DFT results

[r2SCAN0] Tm2CdS4 in No. 227: ΔEf = -2.06 eV per atom
[PBE+D3] scheelite-type barium tungsten oxide in No. 88: ΔEf = -2.70 eV per atom; vs lab value: formation enthalpy = -402 kcal/mol (298 K)
[RPBE] SmScO3 in Pnma: ΔEf = -3.30 eV per atom
[BLYP] half-Heusler TiPtSn in F-43m: ΔEf = -0.81 eV per atom
[revPBE+D3] Sr2CuO2Br2 in No. 139: ΔEf = -1.95 eV per atom
[optB86b-vdW] alpha-sodium vanadium trioxide in No. 15: ΔEf = -2.44 eV per atom; vs lab value: formation enthalpy = -1151 kJ/mol (298 K)
[HSE06+D3] LaTi2Al20 in No. 227: ΔEf = -0.28 eV per atom
[MACE-MPA-0 (a learned potential that was trained on PBE), at its own relaxed structure and not DFT's] fersmite (calcium metaniobate): ΔEf = -2.72 eV per atom; vs lab value: formation enthalpy = -2664 kJ/mol (powder, 298.15 K)